DFT results

Task: estimate the r2SCAN meta-GGA result for the gallium aluminum phosphide Ga2AlP3 (I-4m2).
Answer: calculated width of the largest electronic gap close to EF 1.919 eV and calculated ε(lowest unoccupied) − ε(highest occupied) 1.919 eV

Task: estimate the HSE06@PBE result for a neutral missing O atom (V_O) (site 2 of 2) in yttrium indium oxide (R32) (periodic cell with 30 atoms).
Answer: calculated width of the largest electronic gap close to EF 2.100 eV and calculated ε(lowest unoccupied) − ε(highest occupied) 2.100 eV
As measured, undoped YInO3 (P63cm) has a band gap of 3.8 eV (powder, diffuse reflectance edge).

Q: What does r2SCAN meta-GGA give for Al5As4Sb (Cm)?
A: The calculated width of the largest electronic gap close to EF is 1.022 eV and the calculated ε(lowest unoccupied) − ε(highest occupied) is 1.022 eV.

Q: What does PBEsol+D3(BJ) give for the cadmium magnesium oxide CdMg4O5 (I-4m2)?
A: The calculated width of the largest electronic gap close to EF is 1.789 eV and the calculated ε(lowest unoccupied) − ε(highest occupied) is 1.789 eV.

Q: What does rVV10 give for P substituting for Te (P_Te) (site 1 of 2) in a sheet of GeSb2Se2Te2 (1-in-8 replacement)?
A: The calculated width of the largest electronic gap close to EF is 0.727 eV and the calculated ε(lowest unoccupied) − ε(highest occupied) is 0.000 eV.

Q: What does optB88-vdW give for Sb substituting for Ge (Sb_Ge) (next to 3 Ge and 1 Si) in Ge2Si (Pmn21) (1-in-16 replacement)?
A: The calculated width of the largest electronic gap close to EF is 0.371 eV and the calculated ε(lowest unoccupied) − ε(highest occupied) is 0.000 eV.

Q: What does HSE06 hybrid DFT give for GeHfO4 (P63mc)?
A: The calculated width of the largest electronic gap close to EF is 6.210 eV and the calculated ε(lowest unoccupied) − ε(highest occupied) is 6.210 eV.

Q: What does DFT (PBE) give for neutral interstitial S (S_i) in Hg2Cd4S5Te (P1) (periodic cell with 24 atoms)?
A: The calculated width of the largest electronic gap close to EF is 0.221 eV and the calculated ε(lowest unoccupied) − ε(highest occupied) is 0.221 eV.

Q: What does DFT (PBE) give for Al substituting for Sn in Cu2ZnSnS4 (I-4) (1 in 4)?
A: The calculated width of the largest electronic gap close to EF is 0.563 eV and the calculated ε(lowest unoccupied) − ε(highest occupied) is 0.000 eV.

Q: What does DFT (PBEsol) give for a neutral missing O atom (V_O) in O3-ScNaO2 (periodic cell with 28 atoms)?
A: The calculated width of the largest electronic gap close to EF is 2.918 eV and the calculated ε(lowest unoccupied) − ε(highest occupied) is 0.820 eV.

Q: What does HSE06@PBE give for C substituting for N (C_N) (site 4 of 8) in Ge3Si3N8 (Pm) (1-in-16 replacement)?
A: The calculated width of the largest electronic gap close to EF is 2.506 eV, the calculated ε(lowest unoccupied) − ε(highest occupied) is 2.169 eV, the cell spin magnetic moment is 1 μ_B and the largest atomic spin magnetic moment is 0.245 μ_B.

Task: estimate the HSE06 hybrid DFT result for a 2D form of MoSTe.
Answer: calculated width of the largest electronic gap close to EF 1.552 eV and calculated ε(lowest unoccupied) − ε(highest occupied) 1.552 eV

Q: What does HSE06@PBE give for a neutral missing Se atom (V_Se) in strontium magnesium selenide SrMgSe2 (R-3m) (biaxially strained by -1.5% in the (0001) plane ({111} in cubic notation), cell of 28 atoms) (remark: doubtful)?
A: The calculated width of the largest electronic gap close to EF is 1.486 eV.

Q: What does DFT (PBEsol) give for a neutral P antisite on the As site (P_As) (next to 1 Al and 3 In) in Al2In3PAs4 (Cm) (periodic cell with 30 atoms)?
A: The calculated width of the largest electronic gap close to EF is 0.451 eV and the calculated ε(lowest unoccupied) − ε(highest occupied) is 0.451 eV.

Task: estimate the r2SCAN meta-GGA result for sinoite (disilicon dinitride oxide).
Answer: calculated width of the largest electronic gap close to EF 5.554 eV and calculated ε(lowest unoccupied) − ε(highest occupied) 5.554 eV

Task: estimate the r2SCAN meta-GGA result for the lutetium scandium tantalum oxide LuScTa2O8 (P2).
Answer: calculated width of the largest electronic gap close to EF 4.650 eV and calculated ε(lowest unoccupied) − ε(highest occupied) 4.650 eV

Q: What does r2SCAN meta-GGA give for Zn substituting for Ga (Zn_Ga) (site 2 of 2) in scandium indium gallium nitride Sc3InGa2N6 (Cm) (1-in-4 replacement)?
A: The calculated width of the largest electronic gap close to EF is 1.831 eV and the calculated ε(lowest unoccupied) − ε(highest occupied) is 0.000 eV.

Task: estimate the HSE06 hybrid DFT result for the barium lead titanium oxide BaPbTi2O6 (P4mm).
Answer: calculated width of the largest electronic gap close to EF 2.765 eV and calculated ε(lowest unoccupied) − ε(highest occupied) 2.765 eV

Task: estimate the SCAN result for Zr3TiO8 (I-42m).
Answer: calculated width of the largest electronic gap close to EF 3.809 eV and calculated ε(lowest unoccupied) − ε(highest occupied) 3.809 eV

Task: estimate the GFN1-xTB (tight binding) result for a neutral Si-on-Ge antisite in GeSi5 (P2/m) (24-atom cell).
Answer: calculated width of the largest electronic gap close to EF 0.418 eV and calculated ε(lowest unoccupied) − ε(highest occupied) 0.418 eV

Q: What does DFT (PBEsol) give for the hafnium zirconium titanium oxide Hf2ZrTiO8 (I-4)?
A: The calculated width of the largest electronic gap close to EF is 3.453 eV and the calculated ε(lowest unoccupied) − ε(highest occupied) is 3.453 eV.

Task: estimate the DFT-LDA result for the indium gallium aluminum phosphide InGaAlP3 (P3m1).
Answer: calculated width of the largest electronic gap close to EF 1.082 eV and calculated ε(lowest unoccupied) − ε(highest occupied) 1.082 eV

Q: What does r2SCANh give for β-gallium(II) sulfide?
A: The calculated width of the largest electronic gap close to EF is 2.348 eV and the calculated ε(lowest unoccupied) − ε(highest occupied) is 2.348 eV.
Measurements on GaS (P63/mmc) find a band gap of 2.5 eV.

Q: What does HSE06@PBE give for neutral interstitial O (O_i) in magnesium cadmium zinc oxide MgCdZn2O4 (Pm) (periodic cell with 32 atoms)?
A: The calculated width of the largest electronic gap close to EF is 2.550 eV and the calculated ε(lowest unoccupied) − ε(highest occupied) is 2.550 eV.